r²SCAN run on Sc2Au2SnGe in P-4m2, #115 finished: density = 8.743 g/cm³, mean distance to the nearest neighbour = 2.740 Å, mean distance from Sn to its 4 nearest neighbours = 2.786 Å, mean distance from Ge to its 4 nearest neighbours = 2.717 Å
r²SCAN run on In4NAs3 in P3m1, #156 finished: density = 5.787 g/cm³, mean distance to the nearest neighbour = 2.460 Å, lattice constant a = 4.127 Å, lattice constant c = 13.58 Å, mean distance from the As site to its 4 nearest neighbours = 2.599 Å
HSE06 run on Sr4Bi2O in I4/mmm, #139 finished: density = 5.893 g/cm³, mean distance to the nearest neighbour = 2.888 Å, lattice constant a = 5.015 Å, lattice constant c = 17.58 Å, mean distance from Sr to its nearest neighbour = 2.723 Å; vs experiment: a = 4.995 Å (single crystal, 298 K, single-crystal X-ray diffraction)
r²SCAN run on Rb2Mg2PSb in P4mm, #99 finished: density = 3.391 g/cm³, mean distance to the nearest neighbour = 3.035 Å, lattice constant a = 4.687 Å, lattice constant c = 8.298 Å, mean distance from the Rb site to its 13 nearest neighbours = 3.827 Å
r²SCAN run on Sr2CdP2 in P3m1, #156 finished: density = 4.010 g/cm³, mean distance to the nearest neighbour = 2.835 Å, lattice constant a = 4.478 Å, lattice constant c = 8.337 Å, mean distance from the Sr site to its first shell of neighbours = 3.271 Å
r²SCAN run on MgPb2Sn2Se5 in R3m, #160 finished: density = 6.616 g/cm³, mean distance to the nearest neighbour = 2.963 Å, lattice constant a = 4.223 Å, lattice constant c = 52.22 Å, mean distance from the Pb site to its 6 nearest neighbours = 3.070 Å
r²SCAN run on SiTe2 (silicon ditelluride) in I-42d, #122 finished: density = 4.534 g/cm³, mean distance to the nearest neighbour = 2.529 Å, lattice constant a = 6.473 Å, lattice constant c = 9.904 Å, mean distance from the Te site to its 2 nearest neighbours = 2.529 Å; vs experiment: SiTe2 (phase not stated): density = 4.39 g/cm³
r²SCAN run on BeMg3SeTeS2 in Cm, #8 finished: density = 3.090 g/cm³, mean distance to the nearest neighbour = 2.346 Å, lattice constant a = 14.75 Å, lattice constant b = 4.085 Å, lattice constant c = 7.044 Å, β of the conventional cell = 116.8 °